First-principles data

AlTaO<sub>4</sub> (aluminium tantalate) in Cmmm, #65; DFT-LDA; cell volume per atom: 10.1 Å³/atom [measured: AlTaO4 (C2/m): volume = 11.73 Å³/atom (diffraction)]
BaCa<sub>2</sub>Br<sub>6</sub> in P-31m, #162; GGA-PBEsol (remark: without LO-TO splitting); top zone-centre optical mode: 210 1/cm
YCoZnAl<sub>2</sub> in I4mm, #107; HSE12s; calculated bandgap energy: 0.00 eV
Ga<sub>4</sub>PAs<sub>2</sub>Sb in I-4, #82; GFN1-xTB (tight binding); cell volume per atom: 24.7 Å³/atom
K<sub>2</sub>Li<sub>2</sub>SeTe in P4mm, #99, +2.4% uniaxial deformation along [110]; HISS; calculated bandgap energy: 3.59 eV
MgCdZnO<sub>3</sub> in P3m1, #156; GGA-PBEsol; heat of formation: -1.67 eV/atom
LuScTe2BrCl in Pmm2, +3% biaxial strain in the (001) plane; HSE06+D3; calculated bandgap energy: 1.61 eV
MgCdSi<sub>2</sub>P<sub>4</sub> in I-4, #82; GGA-PBEsol; conduction-band effective mass: 0.41 m₀
Al<sub>3</sub>P<sub>2</sub>As in Imm2, #44, ε<sub>biax</sub> = +1.5% in the (100) plane; r2SCAN meta-GGA; energy relative to the unstrained structure: 5.328 meV atom⁻¹; average in-plane normal stress (+ tensile, − compressive): 2.651 GPa
Mg<sub>2</sub>ZrPt<sub>3</sub> in P4/mmm, #123, constrained to the Mg<sub>2</sub>TaPt<sub>3</sub> lattice; GGA-PBEsol; density of states N(E) averaged over approximately E<sub>F</sub> ± 0.2 eV: 0.390 states/eV per atom; orientationally averaged unscreened plasma frequency: 5.826 eV; ω<sub>p</sub> (basal plane): 5.799 eV; free-carrier plasma energy in the c direction: 5.880 eV; direction-averaged ρλ: 11.62 10⁻¹⁶ Ω m²; in-plane ρλ product: 11.50 10⁻¹⁶ Ω m²
SrAg<sub>2</sub>S<sub>2</sub> in I4<sub>1</sub>/amd, #141, -2% uniaxial deformation along [110]; HSE06 hybrid DFT; unit-cell edge length a: 6.124 Å; lattice constant c: 12.85 Å; ρ<sub>calc</sub>: 5.066 g/cm^3; average nearest-neighbor distance: 2.508 Å; minimum distance from S to its nearest neighbors: 2.389 Å; distance from S to its farthest first-shell neighbor: 2.389 Å
ZrRuGa in Imma, #74; HSE06 hybrid DFT; density of states N(E) averaged over approximately E<sub>F</sub> ± 0.2 eV: 0.734 states/eV per atom
Cd<sub>2</sub>HfSnO<sub>6</sub> in R3, #146; r2SCAN meta-GGA; cell volume per atom: 12.6 Å³/atom
monoclinic Cd3Zn2SeSTe3 in Cm; GGA-PBEsol; frequency of the lowest Γ-point optical mode (negative values denote imaginary frequencies): 31.17 1/cm
La<sub>4</sub>BiSbO<sub>4</sub> in Cmmm, #65; r2SCAN meta-GGA; calculated bandgap energy: 0.00 eV
RbCdIrBr4Cl2 in C2, +1.2% biaxial strain in the (100) plane; GGA-PBEsol; energy relative to the unstrained structure: 0.578 meV atom⁻¹; average in-plane normal stress (+ tensile, − compressive): 0.238 GPa